DFT results

Calculations on Na2ZnSi2O6 (Fdd2) with PBE+D4 yield a calculated smallest direct gap of 3.851 eV.
With r²SCAN, we obtain for TlF (Fm-3m) a calculated smallest direct gap of 2.365 eV.
With HSE06@PBE, we obtain for GaAl₃As₄ (Amm2) (+2.4% (100) biaxial strain, out-of-plane dimension fixed) a calculated smallest direct gap of 1.542 eV. Experiment gives unstrained Ga0.25Al0.75As (alloy, F-43m) a smallest direct gap of 2.42 eV (300 K, Schottky barrier photoresponse).
With mBJ, we obtain for InSc3O6 (R-3) a calculated smallest direct gap of 5.618 eV.
With r²SCAN, we obtain for WSeTe (P63mc) a calculated smallest direct gap of 1.378 eV.
Calculations on KCl with GGA-PBE yield a calculated smallest direct gap of 5.026 eV. Measurements on it find a band gap of 8.5 eV (rock-salt, approximate).
With HSE06@PBE, we obtain for Sn₃Zn₂CdS₃Se₃ (P31m) a calculated smallest direct gap of 1.618 eV.
With GW (G0W0@PBEsol), we obtain for cubic AlN (F4̄3m) (pressurized to 3 GPa) a calculated smallest direct gap of 5.749 eV. As measured, AlN (F-43m) has a smallest direct gap of 5.93 eV (film, spectroscopic ellipsometry).